First-principles data

With LDA, we obtain for In3GaSe2S2 (P3m1) a hole mass (harmonic mean over directions) of 0.235 m_e.
Calculations on InGaS3 (R3c) with PBE yield a lattice constant a of 6.447 Å, a lattice constant c of 17.33 Å, a density of 4.483 g/cm³ and a mean distance to the nearest neighbour of 2.437 Å.
With PBE, we obtain for MgHgZn2S4 (P3m1) a volume of 22 Å³/atom.
With PBEsol, we obtain for elemental antimony (Im-3m) a volume of 26 Å³/atom. Experiment gives Sb (R-3m) a volume of 30.21 Å³/atom (299 K, diffraction).